[DFT (PBEsol)] CaLaGa4 (F-43m): Poisson's ratio νH in the Hill approximation = 0.278, longitudinal sound velocity vl (polycrystalline) = 4.206 km/s, transverse wave speed cT in a polycrystalline solid = 2.334 km/s, elastic-constant Debye temperature TD = 283.0 K
[DFT (r2SCAN)] ZrNi2In5 (I4/mmm), +0.5% biaxial strain in the (001) plane: DOS near EF (about ±0.2 eV) = 0.363 states/eV per atom, strain energy = 0.466 meV atom⁻¹, average in-plane stress (tensile positive) = 0.738 GPa
[DFT (PBEsol)] Ti2PtAl3 (Cmmm), sheared by +3% between the [100] and [010] axes: DOS near EF (about ±0.2 eV) = 0.691 states/eV per atom, strain energy = 4.298 meV atom⁻¹, σ_shear = 3.023 GPa
[r2SCAN+D3(BJ)] hexaiodobenzene (C6I6), -1.5% biaxial strain parallel to (001): volume per atom = 25 Å3/atom; vs lab value: unstrained C6I6 (P21/c): volume = 25.07 Å³/atom (100 K, diffraction)
[HSE06+BSE] BaLaZnNbO6 (P1), uniaxial strain ∥ [001]: -1% (remark: doubtful): binding energy E_bind of the lowest momentum-direct exciton = 0.527 eV, lowest dipole-allowed exciton energy = 4.365 eV, refractive index at 589 nm including excitonic effects = 2.272
[TASK] Na2LiPSe4 (I-4): photon energy at which the absorption coefficient reaches 10 μm⁻¹ = 4.267 eV, optical reflectivity at a wavelength of 589 nm = 12.70 %, refractive index at 589 nm = 2.107, k (589 nm) = 0.000, refractive index at 193 nm = 1.627, k (193 nm) = 1.154
[DFT (PBEsol)] AlSiO3 (P-31m), uniaxial strain ∥ [1-100]: +2%: theoretical smallest direct gap = 5.146 eV
[PBEsol+SOC] Ge9Sn (I-4), -0.8% biaxial strain parallel to (001): DOS near EF (about ±0.2 eV) = 0.016 states/eV per atom
[EAM (force field)] MgTa3Fe8 (R3m): softest optical mode frequency at q = 0 (negative if unstable) = 98.00 1/cm
[DFT (PBEsol)] RuRh2Al3 (P-3m1) (remark: without LO-TO splitting): ω_max(Γ) = 335 1/cm
[PET-OMat-S (machine-learned potential)] TaNbNiAl (F-43m): softest optical mode frequency at q = 0 (negative if unstable) = 89.68 1/cm
[hybrid DFT (HSE06)] CoNi3Se4 (P-43m), -1% biaxial strain parallel to (110) (remark: doubtful): largest local spin magnetic moment μ_spin = 2.178 μB